r²SCAN+rVV10 predicts that CsHgScSe3 (#63) has a wavenumber of the lowest optical phonon at the Γ point of 32 cm⁻¹ and a highest optical phonon frequency for q → 0 including the nonanalytic term of 261 cm⁻¹.

r2SCAN predicts that chalcopyrite TlCuSe2 has an average volume per atom of 26 Å3/atom. Measurements on it find a volume of 24.81 Å³/atom (diffraction).

r²SCAN+rVV10 with independent particles and r²SCAN+rVV10's gap, where absorption reaches 1 per μm gives Sn3S2Cl2 (#166) a photon energy at which the absorption coefficient reaches 1 μm⁻¹ of 1.09 eV.

r2SCAN predicts that LiBa4O3 (#166) has a width of the transparency window above the lowest plasmon of 0.55 eV, a hyperbolic bandwidth of 0.03 eV, a metric chroma (C*) of 31, a CIELAB L* of 52, a CIE a* of 13 and a b* of 28.

r²SCAN with spin-orbit coupling predicts that CaAgSb (#62) has a signed inversion gap at the r2SCAN level (positive if normal, negative if inverted) of 0.73 eV.

r2SCAN predicts that Rh3Pb3Sn4 (#229) has a net spin moment of 0.0 Bohr magnetons per atom.

PBEsol gives Sc2GaO3(BO3) (P21/m) an average volume per atom of 11 Å3/atom.

r²SCAN, of the electrons alone predicts that Cu2P2SeS (#4) has a n of 3.705 and a birefringence δ of 0.167.

r²SCAN+rVV10 predicts that CrBr2 (#12) (remark: or more) has an electron effective mass in the heaviest direction of 50 m₀.

r²SCAN+rVV10 gives Li2PdPt (#187) a current spin polarisation (positive for majority spin) of 0.0 %, a vF (rms) of 8.79 10⁵ m/s, an ωp,min over all directions of 3.43 eV, a ρλ product of 10.2 10⁻¹⁶ Ω m², a ρλ figure of merit along the optimum axis of 7.5 10⁻¹⁶ Ω m² and a ρλ along the worst axis of 34.9 10⁻¹⁶ Ω m².

PBEsol, fully quasi-harmonic predicts that Zn2Al (#65) has an average linear CTE at 300 K from full quasi-harmonic PBEsol calculations of 28.4 10⁻⁶/K.

r²SCAN+rVV10 gives Rb2Sn2O3 (Pmmn) a DOS effective mass of electrons mde of 0.59 m₀, a smallest principal value of the conduction-band effective mass tensor of 0.26 m₀, an electron effective mass in the heaviest direction of 0.89 m₀, an energy of the next band above the CBM at the same k-point, relative to the CBM of 0.06 eV, a hole density-of-states effective mass of 0.28 m₀ and a lowest hole effective mass in any crystal direction of 0.25 m₀.

a constant relaxation time in r²SCAN with spin-orbit coupling gives BaPtH6 (R-3m) (temperature: 600, doping: 21) a thermopower at 600 K for electron doping of 10²¹ cm⁻³ within the constant scattering time approximation of -105 uV/K and a thermoelectric power for 10²¹ holes/cm³ at 600 K assuming a constant relaxation time of 103 uV/K.

PBEsol, Reuss's bound at 300 K predicts that ZnPd2AuO6 (Cmmm) has a Reuss lower bound on the bulk modulus at T = 300 K from GGA-PBEsol of 183 GPa.

r2SCAN predicts that CsYHg4 (#191) has a r2SCAN square-wire resistivity ρ (w = 8 nm, T = 300 K) of 88.4 μΩ cm.

r2SCAN predicts that Sn4As3 (#166) has a ΔEf of -0.1 eV atom⁻¹.

r²SCAN+rVV10 gives Sr2FeH6 (#225) a ΔEf of -0.6 eV atom⁻¹.

PBE0 predicts that hexagonal LaCl3 has an Eg^PBE0 of 6.52 eV. In experiments on LaCl3 (P63/m), the optical gap is 6.53 eV (10 K, luminescence excitation spectrum).

PBEsol predicts that LaFe2P2 (#139) has a density of 6.79 g/cm³ and a density of states at the Fermi level of 0.76 per eV per atom.

PBEsol, for one domain at 0 K gives Li2SO4 (#121) an absolute c-axis piezoelectric strain coefficient d33 of 0.0 pC/N.

r2SCAN gives SrCa2C3S (#4) (NM calculation) an average volume per atom of 19 Å3/atom.

r2SCAN gives Al2BP2O8(PO4) (#82) a total (electronic + ionic) dielectric constant of 4.

r²SCAN+D4 predicts that GeCl3 (#148) has an energy above the lowest-energy combination of other phases of 8 meV/atom.

r2SCAN gives NaSr2SbO (#123) a ΔEf of -1.8 eV atom⁻¹.

r²SCAN, at 300 K with vibrations gives perovskite HoMnO3 a r2SCAN volume at 300 K including vibrational effects of 11.26 Å3/atom. In the lab, HoMnO3 (P63cm) shows a volume of 12.43 Å³/atom (diffraction).

HSE06 predicts that Li2VO2N (#44) has a calculated Eg of 3.7 eV.

r2SCAN gives Pb3V2O8 (#2) a net spin moment of 0.0 Bohr magnetons per atom.

PBEsol, for one domain at 0 K predicts that CsScO2 (#122) has an absolute c-axis piezoelectric strain coefficient d33 of 0.0 pC/N.

r2SCAN gives Mn4AlB4 (#71) a shear elastic modulus of 152.7 GPa and a Young's modulus E of 346 GPa.

r2SCAN gives ZrTc2 (#141) an average volume per atom of 17 Å3/atom. In experiments on ZrTc2 (P63/mmc), the volume is 17.01 Å³/atom (diffraction).

r²SCAN+rVV10 gives Tl2SeO3 (#5) a DOS effective mass of electrons mde of 5.81 m₀, a smallest principal value of the conduction-band effective mass tensor of 1.64 m₀, an electron effective mass in the heaviest direction of 2.67 m₀, an energy of the next band above the CBM at the same k-point, relative to the CBM of 0.31 eV, a hole density-of-states effective mass of 5.58 m₀ and a lowest hole effective mass in any crystal direction of 1.12 m₀.

r2SCAN gives KCu3Te2 (#12) (remark: without LO-TO splitting) a top zone-centre optical mode of 214 cm⁻¹.